monoclinic MgNa2GeO4 in C2/m | SevenNet-0 (machine-learned potential) | ΔEf -1.98 eV per atom
Fe2SiP in Pmc21 | SevenNet-l3i5 (machine-learned potential) | ΔEf -0.55 eV per atom
GeSb2Te4, sheet, two layers, turned 180°, Te over a deeper Te | r2SCAN (remark: doubtful) | electron affinity χ 4.11 eV
orthorhombic InGaAsBi in Pmm2 | PET-MAD-S 1.6 (machine-learned potential) | G_Hill 24.27 GPa | Hill-averaged Young's modulus 62.06 GPa | highest Gamma-point phonon wavenumber of the calculated cell 216.6 cm-1
HfMoCN in P-3m1, 4 + 4 superlattice | PBE | volume 11.5 Å³ per atom
monoclinic GaAlIn2Sb2As2 in Pm, 1/1 SL | PET-OMAD-S (machine-learned potential) | G_Hill 25.06 GPa | Hill-averaged Young's modulus 64.66 GPa
WTiIr2 in Pmm2 | PBEsol | volume 14.7 Å³ per atom
MoSSe, two-dimensional structure, parallel-stacked bilayer, S on top of Mo | LDA | theoretical energy gap 0.88 eV
monoclinic intermetallic RuPtIr2Co2 in Pm, 2/2 SL | LDA | mean density of states in a window of roughly ±0.4 eV centred on EF 1.230 states/eV per atom | spin polarization near the Fermi level -10.87 % | highest spin moment of any atom 1.311 μB
indium monosulfide (InS), two-dimensional structure | r2SCAN | electron affinity χ 4.41 eV
MgTlH3 in Pm-3m | PBE | me* 0.25 m0
orthorhombic Al2In2SbAs2P in Pmm2, 2/2 SL | PBE | P–neighbour distance averaged over the 4 closest atoms 2.528 angstrom
monoclinic ZnMgPI in Pm, 1/1 SL | SevenNet-l3i5 (machine-learned potential) | G_Hill 12.38 GPa | Hill-averaged Young's modulus 32.52 GPa
D0a Ni3Nb | SCAN | mean density of states in a window of roughly ±0.4 eV centred on EF 0.614 states/eV per atom
germanium diselenide (GeSe2), two-dimensional structure, bilayer, parallel stacking, Se over Se | r²SCAN+D3(BJ) | electron affinity χ 5.71 eV
molybdenum ditelluride (MoTe2), two-dimensional structure | HSEsol | ionization potential 5.29 eV
gallium(II) sulfide (GaS), two-dimensional structure, parallel-stacked bilayer, S on top of Ga | HSE06@PBE | ionization potential 6.43 eV
tungsten disulfide (WS2), two-dimensional structure | LDA | ionization potential 5.94 eV
PbHgSTe in P3m1 | r2SCAN | D_calc 6.738 g/cc | avg. NN distance rNN 2.777 angstrom | a-axis length 4.289 angstrom | lattice parameter c 8.777 angstrom | average distance between each Pb atom and its closest neighbour 3.013 angstrom
platinum dioxide (PtO2), two-dimensional structure | vdW-DF-C09 | electron affinity χ 5.39 eV
orthorhombic Al2In2SbAsP2 in Pmm2, 2/2 SL | PBEsol | D_calc 4.434 g/cc | avg. NN distance rNN 2.482 angstrom | a-axis length 4.134 angstrom | lattice parameter b 16.73 angstrom | lattice parameter c 5.873 angstrom | As–neighbour distance averaged over the 4 closest atoms 2.536 angstrom
triclinic TiZrSi2N4O2 in P1, 2/2 SL | PBEsol | ΔEf -1.83 eV per atom
monoclinic iron manganese cobalt boride (Fe2MnCoB4) in Pm, 1/1 SL | PBE | D_calc 6.963 g/cc | avg. NN distance rNN 1.966 angstrom | a-axis length 4.000 angstrom | lattice parameter b 2.975 angstrom | lattice parameter c 5.387 angstrom | interaxial angle β in the conventional cell 90.65 deg
hexagonal manganese arsenide (MnAs) in P6_3/mmc | PBEsol | volume 14.8 Å³ per atom [experimental value: MnAs (Pnma): volume 16.73 Å³/atom (diffraction)]
orthorhombic SnZrSi4C2Ge4 in Pmm2, 1/1 SL | TPSS (remark: doubtful) | mean density of states in a window of roughly ±0.4 eV centred on EF 0.321 states/eV per atom
trigonal Ni2Mn2SeSTe2 in P3m1, 1/1 SL | HSE03 (remark: doubtful) | magnetization M 0.75 μB per atom
tetragonal Sn2Ge2SeSTe2 in P4mm, 1/1 SL | PBEsol | D_calc 5.891 g/cc | avg. NN distance rNN 2.732 angstrom | a-axis length 4.146 angstrom | lattice parameter c 12.28 angstrom | average distance between each Se atom and its closest neighbour 2.588 angstrom | average distance between each S atom and its closest neighbour 2.441 angstrom
Ag4TiSe4 in I-42m | PET-MAD-S 1.6 (machine-learned potential) | ΔEf -0.49 eV per atom
trigonal Sn3S2Se in P-3m1 | MACE-MPA-0 (machine-learned potential) | ΔEf -0.41 eV per atom
tetragonal Co2Mn2SbAs in P-4m2, 1/1 SL | optB86b-vdW | mean density of states in a window of roughly ±0.4 eV centred on EF 0.591 states/eV per atom | spin polarization near the Fermi level 81.45 % | highest spin moment of any atom 3.348 μB
vanadium disulfide (VS2), two-dimensional structure, parallel-stacked bilayer, S on top of V | PBE+D3(BJ) | mean density of states in a window of roughly ±0.2 eV centred on EF 0.728 states/eV per atom | bilayer binding energy 0.532 J/m²
Ga2SbAs in P-4m2, 3 + 3 superlattice | PBEsol | D_calc 5.465 g/cc | avg. NN distance rNN 2.541 angstrom | a-axis length 4.172 angstrom | lattice parameter c 17.60 angstrom | Sb–neighbour distance averaged over the 4 closest atoms 2.612 angstrom | As–neighbour distance averaged over the 4 closest atoms 2.491 angstrom